Calculations on SrAg2O2 [I41/amd] with DFT (r2SCAN) (remark: without LO-TO splitting) yield a highest-frequency Γ mode without LO–TO splitting of 538 cm⁻¹. With DFT (r2SCAN), we obtain for Li<sub>2</sub>CeMgSe<sub>4</sub> [P2/m] (remark: without LO-TO splitting) a highest-frequency Γ mode without LO–TO splitting of 277 cm⁻¹. Calculations on Sr<sub>2</sub>Ca<sub>2</sub>Bi<sub>2</sub>O [I4/mmm] with r²SCAN+rVV10 (remark: without LO-TO splitting) yield a highest-frequency Γ mode without LO–TO splitting of 295 cm⁻¹. Calculations on L21 Ru<sub>2</sub>ZrSn with DFT (r2SCAN) (remark: without LO-TO splitting) yield a highest-frequency Γ mode without LO–TO splitting of 214 cm⁻¹. Calculations on panichiite ((NH<sub>4</sub>)<sub>2</sub>SnCl<sub>6</sub>) with r²SCAN+rVV10 (remark: has imaginary modes; without LO-TO splitting) yield a highest-frequency Γ mode without LO–TO splitting of 3419 cm⁻¹. Calculations on Ag<sub>3</sub>SiF<sub>7</sub> [Cm] with DFT (r2SCAN) (remark: without LO-TO splitting) yield a highest-frequency Γ mode without LO–TO splitting of 726 cm⁻¹. With r²SCAN+U, we obtain for Ca<sub>2</sub>V(PO<sub>4</sub>)(P<sub>2</sub>O<sub>7</sub>) [P2<sub>1</sub>/c] (remark: without LO-TO splitting) a highest-frequency Γ mode without LO–TO splitting of 1234 cm⁻¹. With DFT (r2SCAN), we obtain for CoN2OSr3 [P4/mmm] (remark: without LO-TO splitting) a highest-frequency Γ mode without LO–TO splitting of 742 cm⁻¹. With DFT (r2SCAN), we obtain for SrSeO<sub>3</sub> [P2<sub>1</sub>/m] (remark: without LO-TO splitting) a highest-frequency Γ mode without LO–TO splitting of 808 cm⁻¹. With DFT (r2SCAN), we obtain for YRh<sub>3</sub>Si<sub>2</sub> [P6/mmm] (remark: has imaginary modes; without LO-TO splitting) a highest-frequency Γ mode without LO–TO splitting of 425 cm⁻¹. With r²SCAN+U, we obtain for BaSrCrO<sub>4</sub> [P2<sub>1</sub>/m] (remark: has imaginary modes; without LO-TO splitting) a highest-frequency Γ mode without LO–TO splitting of 762 cm⁻¹. With r²SCAN+U, we obtain for Ba2MnB6O12 [R-3] (remark: without LO-TO splitting) a highest-frequency Γ mode without LO–TO splitting of 1539 cm⁻¹. With DFT (r2SCAN), we obtain for AgScSnS4 [Imma] (remark: without LO-TO splitting) a highest-frequency Γ mode without LO–TO splitting of 357 cm⁻¹. Calculations on SrMn3(CO3)4 [R32] with r²SCAN+U (remark: has imaginary modes; without LO-TO splitting) yield a highest-frequency Γ mode without LO–TO splitting of 1489 cm⁻¹. Calculations on YB6 [Pm-3m] with DFT (r2SCAN) (remark: without LO-TO splitting) yield a highest-frequency Γ mode without LO–TO splitting of 1346 cm⁻¹. With DFT (r2SCAN), we obtain for Mn<sub>3</sub>TiS<sub>6</sub> [R3] (remark: without LO-TO splitting) a highest-frequency Γ mode without LO–TO splitting of 328 cm⁻¹. Calculations on Ca<sub>5</sub>Sn<sub>2</sub>As<sub>6</sub> [Pbam] with r²SCAN+rVV10 (remark: without LO-TO splitting) yield a highest-frequency Γ mode without LO–TO splitting of 254 cm⁻¹. With DFT (r2SCAN), we obtain for Mg<sub>6</sub>MnSe<sub>8</sub> [Fm-3m] (remark: without LO-TO splitting) a highest-frequency Γ mode without LO–TO splitting of 337 cm⁻¹. With r²SCAN+rVV10, we obtain for BaCa<sub>2</sub>P<sub>2</sub> [P-3m1] (remark: without LO-TO splitting) a highest-frequency Γ mode without LO–TO splitting of 253 cm⁻¹. Calculations on MoOF<sub>3</sub> [Cm] with r²SCAN+U+rVV10 (remark: without LO-TO splitting) yield a highest-frequency Γ mode without LO–TO splitting of 891 cm⁻¹. With DFT (r2SCAN), we obtain for InZrF<sub>5</sub> [P2<sub>1</sub>/c] (remark: without LO-TO splitting) a highest-frequency Γ mode without LO–TO splitting of 621 cm⁻¹. Calculations on Li<sub>2</sub>S [Pnma] with DFT (r2SCAN) (remark: without LO-TO splitting) yield a highest-frequency Γ mode without LO–TO splitting of 469 cm⁻¹. In the lab, Li2S (Fm-3m) shows a highest zone-centre phonon of 373 cm⁻¹ (powder, Raman spectroscopy). With DFT (r2SCAN), we obtain for SrZnPF [P4/nmm] (remark: without LO-TO splitting) a highest-frequency Γ mode without LO–TO splitting of 337 cm⁻¹. Calculations on GeSbSe [C2/m] with r²SCAN+rVV10 (remark: without LO-TO splitting) yield a highest-frequency Γ mode without LO–TO splitting of 288 cm⁻¹. Calculations on Ba<sub>2</sub>CrSnO<sub>6</sub> [I4/mmm] with r²SCAN+U (remark: without LO-TO splitting) yield a highest-frequency Γ mode without LO–TO splitting of 738 cm⁻¹. Calculations on CuSb<sub>6</sub>O<sub>8</sub>(SO<sub>4</sub>)<sub>2</sub> [P-1] with r²SCAN+rVV10 (remark: without LO-TO splitting) yield a highest-frequency Γ mode without LO–TO splitting of 1176 cm⁻¹. Calculations on AuCrGeSe<sub>3</sub> [Cmcm] with DFT (r2SCAN) (remark: without LO-TO splitting) yield a highest-frequency Γ mode without LO–TO splitting of 271 cm⁻¹. With DFT (r2SCAN), we obtain for Ca<sub>4</sub>Zn<sub>3</sub>F<sub>14</sub> [P-62m] (remark: has imaginary modes; without LO-TO splitting) a highest-frequency Γ mode without LO–TO splitting of 524 cm⁻¹. With DFT (r2SCAN), we obtain for Sr2InGaS5 [Cmc21] (remark: without LO-TO splitting) a highest-frequency Γ mode without LO–TO splitting of 399 cm⁻¹. Calculations on Ba<sub>5</sub>Si<sub>2</sub>N<sub>6</sub> [P2<sub>1</sub>2<sub>1</sub>2<sub>1</sub>] with DFT (r2SCAN) (remark: without LO-TO splitting) yield a highest-frequency Γ mode without LO–TO splitting of 790 cm⁻¹. Calculations on ordered ZnTe<sub>0.5</sub>Se<sub>0.5</sub> [R3m] with r²SCAN+rVV10 (remark: without LO-TO splitting) yield a highest-frequency Γ mode without LO–TO splitting of 214 cm⁻¹. With DFT (r2SCAN), we obtain for ZrAu3 [Pmmn] (remark: without LO-TO splitting) a highest-frequency Γ mode without LO–TO splitting of 177 cm⁻¹.